With HISS+SOC, we obtain for CsMgAgS2 (Cmme) (-1.5% biaxial strain in the (010) plane) a mean atomic volume of 27.3 A^3/atom.
Calculations on tetragonal tungsten niobium silicide WNbSi4 (P4/nmm) with r2SCAN yield a mean atomic volume of 14.0 A^3/atom.
Calculations on zinc-blende GaAs (F-43m) (+3.6% uniaxial strain along [111]) with MS2 yield a mean atomic volume of 23.5 A^3/atom. As measured, unstrained GaAs (F-43m) has a volume of 22.59 Å³/atom (diffraction).
Calculations on ZnZrIrNi (F-43m) with SevenNet-l3i5 (machine-learned potential) yield a mean atomic volume of 15.4 A^3/atom.
With PBEsol, we obtain for orthorhombic ordered AlAs0.75Sb0.25 (Pmm2) a mean atomic volume of 24.4 A^3/atom.
With optB86b-vdW, we obtain for monoclinic Hf-Ta compound HfTa4 (C2/m) a mean atomic volume of 18.6 A^3/atom.
Calculations on tetragonal V-Mn-Pd compound V3Mn2Pd (P4/mmm) with HSE06 yield a mean atomic volume of 12.4 A^3/atom.
Calculations on TiAlN2 (I41/amd) with LDA yield a mean atomic volume of 8.7 A^3/atom.
With r2SCAN+rVV10, we obtain for PtPd2Au (P4/mmm) a mean atomic volume of 15.4 A^3/atom.
With HISS, we obtain for orthorhombic tin lead germanide SnPbGe2 (Pmc2_1) a mean atomic volume of 29.4 A^3/atom.
Calculations on Si2SeS3 (C2) with r2SCAN yield a mean atomic volume of 23.3 A^3/atom.
With r2SCAN, we obtain for monoclinic ordered Cd0.25Hg0.25Zn0.5S (Cm) (+1.5% uniaxial strain along [010]) a mean atomic volume of 22.6 A^3/atom.
Calculations on rhombohedral Ti-Cu-Al compound Ti2CuAl3 (R-3m) with r2SCAN+D3(BJ) yield a mean atomic volume of 14.8 A^3/atom.
Calculations on PtSnSeS2 (C2/m) (-2.25% biaxial strain in the (010) plane) with rVV10 yield a mean atomic volume of 24.4 A^3/atom.
With r2SCAN, we obtain for LiZnP (P63mc) a mean atomic volume of 14.9 A^3/atom. As measured, LiZnP (F-43m) has a volume of 16.08 Å³/atom (diffraction).
With LDA, we obtain for rhombohedral ordered Ga0.5Al0.5P (R-3m) a mean atomic volume of 20.2 A^3/atom.
Calculations on monoclinic copper tin gallium oxide CuSn2GaO4 (C2/m) (+2% uniaxial strain along [001]) with optB88-vdW yield a mean atomic volume of 15.2 A^3/atom.
With LDA, we obtain for Sc3As2S (Immm) a mean atomic volume of 18.4 A^3/atom.
With AM05, we obtain for tetragonal Mo-Ni-Zn compound MoNi3Zn2 (P4/mmm) a mean atomic volume of 11.9 A^3/atom.
Calculations on monoclinic PbCdBr2I2 (C2/m) with HSE06+D3 yield a mean atomic volume of 37.2 A^3/atom.
With PBEsol, we obtain for tetragonal ordered MoGe0.5Si1.5 (P4/mmm) a mean atomic volume of 13.7 A^3/atom.
Calculations on hexagonal gallium monophosphide with GFN1-xTB (tight binding) yield a mean atomic volume of 22.5 A^3/atom. In experiments on GaP (F-43m), the volume is 20.24 Å³/atom (diffraction).
With LDA+U, we obtain for rhombohedral platinum mercury fluoride PtHgF6 (R-3) a mean atomic volume of 12.8 A^3/atom.
With SevenNet-l3i5 (machine-learned potential), we obtain for LaBrClI (Pm) a mean atomic volume of 33.2 A^3/atom.